At the PBE level, Mg8As4BrCl3 in R-3m (remark: doubtful) shows an orientationally averaged effective hole mass (harmonic average) of 0.258 m_e.
At the PBEsol level, cubic GaP shows a lattice parameter along the a axis of 5.436 Å, a ρ of 4.165 g/cc, an average nearest-neighbour interatomic distance of 2.354 Å and a mean separation ⟨d⟩ between gallium and its 4 closest neighbors of 2.354 Å. Experiment gives it a = 5.45 Å (zincblende, table headed low temperature) and a density of 4.138 g/cm³ (zinc blende).
At the PBE+D3(BJ) level, a two-dimensional crystal of HfZrP2Cl2 in Pm, no. 6 (2 ML) (remark: doubtful) shows an orientationally averaged effective hole mass (harmonic average) of 1.646 m_e.
According to PBEsol, the (11-20) surface of NiAl in R-3m (5.4 Å film) has a vacuum work function of 4.35 eV. When NiAl (CsCl structure (B2), Pm-3m) is measured, the work function is 4.81 eV ((110) face, photoemission low-energy cutoff).
At the PBEsol level, FeIr2Ni4Ge in Pmmm, no. 47 (at a (100) biaxial strain of -0.5%, indices referred to the ordered structure's axes) shows an electronic density of states near the Fermi level (within about 0.4 eV) of 0.946 states/eV per atom, an electron spin polarization in an energy window around EF of -16.87 % and a maximum local spin moment of 2.842 μB.
At the HSE06 level, SnGeTe2(110) surface in P4/mmm, no. 123 (film thickness 15.3 Å) (remark: doubtful: the step to a band edge, which was taken from another method's bands, may not hold here) shows a calculated direct band gap of 0.283 eV.
According to PBEsol, a neutral Sn vacancy (site 1 of 2) in SnC in P63mc (32-atom cell) has a calculated largest spacing between adjacent energy levels near the Fermi level of 0.397 eV and a calculated HOMO-LUMO gap of 0.000 eV.
According to PBEsol, 15R-ZnS has a heat of formation of -0.81 eV per atom. As measured, ZnS (sphalerite, F-43m) has a formation enthalpy of -202.9 kJ/mol (298 K).
At the PBE level, the point defect P_i⁰ in Ga4NP3 in P-4m2, no. 115 (pure-element reservoirs, 32-atom supercell) shows a defect formation enthalpy ΔHf of 1.20 eV.
At the LDA level, a neutral Ti interstitial in TaTiSe4 in P-6m2 (24-atom cell) shows an electronic density of states near the Fermi level (within about 0.4 eV) of 0.613 states/eV per atom.
At the rev-vdW-DF2 level, a two-dimensional crystal of Mo2S3Se in P21/m, no. 11 (3 ML) (remark: doubtful) shows an electron affinity (EA) of 4.27 eV.
At the PBEsol level, the point defect V_Ge⁰ (site 2 of 5) in SiGe5N8 in Pm, no. 6 (cell size N_atoms = 28) (remark: doubtful: the moment doesn't fit the electron count, so bands are partly filled on this k-mesh) shows a calculated largest spacing between adjacent energy levels near the Fermi level of 1.737 eV and a calculated HOMO-LUMO gap of 0.000 eV.
At the PET-OMat-S (machine-learned potential) level, NaLi6Sc in R-3m, no. 166 shows an incompressibility of 15 GPa.
According to PBEsol, the point defect Nb_Ta in γ-Ba4Ta2O9 in P63/m, no. 176 (1/4 substitution) has a lattice parameter along the a axis of 6.045 Å, a lattice parameter c of 16.45 Å, a ⟨dNN⟩ (dopant site, 3-fold coordination) of 1.881 Å and a lattice volume change on a per-atom basis of -0.083 %.
According to HSE06, Li2HOI(001) surface in Pnma, no. 62 (film thickness 13.2 Å) has an IP of 6.52 eV.
According to PBEsol, a neutral Sn vacancy in Mg2SnGeO6 in R3 (40-atom cell) has a calculated largest spacing between adjacent energy levels near the Fermi level of 2.502 eV and a calculated HOMO-LUMO gap of 0.000 eV.
At the PBEsol level, Hf3Si3N8 in R3, no. 146 shows a lattice parameter along the a axis of 9.150 Å, a lattice parameter c of 6.675 Å, a ρ of 7.532 g/cc, an average nearest-neighbour interatomic distance of 1.803 Å and a mean separation ⟨d⟩ between hafnium and its 4 closest neighbors of 2.083 Å.
According to PBEsol, YSc2N3(110) surface in I4/mmm, no. 139 (film thickness 6.9 Å) has an electron affinity (EA) of 3.16 eV.
According to LDA, a (10-10) film of BaMg2 (about 11 Å thick) has a calculated E_gap of 0.00 eV.
At the LAK level, the point defect Au_Li⁰ (next to 4 Ge and 4 Li) in Li2AuGe in F-43m, no. 216 (pure-element reservoirs, 32-atom supercell) (remark: doubtful: it includes the strain energy of another functional's geometry) shows a defect formation enthalpy ΔHf of 1.34 eV.
At the revPBE level, AuAg in Pmmn, no. 59 shows an electronic density of states near the Fermi level (within about 0.2 eV) of 0.292 states/eV per atom.
According to revPBE+D3(BJ), Al5P2As3 in Cm, no. 8 (remark: doubtful) has an electron effective mass of 0.33 m_e.
At the HSE03 level, antifluorite Li2S(111) surface in Fm-3m, no. 225 (film thickness 6.6 Å) shows an electron affinity (EA) of 1.15 eV.
According to PBE0@PBE, W2S3Se in P2/m, no. 10 has a calculated direct band gap of 2.584 eV.
According to optB88-vdW, WMoSe4 in P-6m2, no. 187 (ε_biaxial = +0.75%, strain plane (0001)) has a calculated largest spacing between adjacent energy levels near the Fermi level of 0.810 eV and a calculated HOMO-LUMO gap of 0.810 eV. Experiment gives Mo0.5W0.5Se2 (monolayer, P63/mmc) an optical gap of 1.57 eV (monolayer, 300 K, photoluminescence).
According to PBEsol, a neutral Se vacancy in a sheet of GaSe (36-atom cell) has an electron affinity (EA) of 4.62 eV.
At the PBE level, In6P2As3Sb in Cm, no. 8 shows an average volume per atom of 29.6 Å3/atom.
At the LDA level, the point defect V_Zr⁰ in HfZrSe4 in P-3m1, no. 164 (pure-element reservoirs, 36-atom supercell) (remark: doubtful: it includes the strain energy of another functional's geometry) shows a defect formation enthalpy ΔHf of 7.47 eV.
According to PBE+D3, Mg3H2Cl4(100) surface in I4/mmm, no. 139 (film thickness 7.3 Å) (remark: doubtful: it includes the strain energy of another functional's geometry) has a surface formation energy of 0.29 J/m^2.
According to PBEsol, the point defect Ag_Pt in Li2PtH4 in I4/mmm, no. 139 (1/4 substitution) has a lattice parameter along the a axis of 4.769 Å, a lattice parameter c of 5.687 Å, a ⟨dNN⟩ (dopant site, 4-fold coordination) of 1.689 Å and a lattice volume change on a per-atom basis of -0.112 %.
At the HSE06 level, NaLiN2O6 in R-3, no. 148 (remark: doubtful: it includes the strain energy of another functional's geometry) shows an excess enthalpy over a mechanical mixture of R-3c NaNO3 and R-3c LiNO3 of 1.388 meV per atom.
At the r2SCAN+D3(BJ) level, the point defect Sb_As (site 2 of 3) in Ga4AlP2As3 in Cm, no. 8 (1/9 substitution) (remark: doubtful: it includes the strain energy of another functional's geometry) shows a substitution energy of 0.76 eV.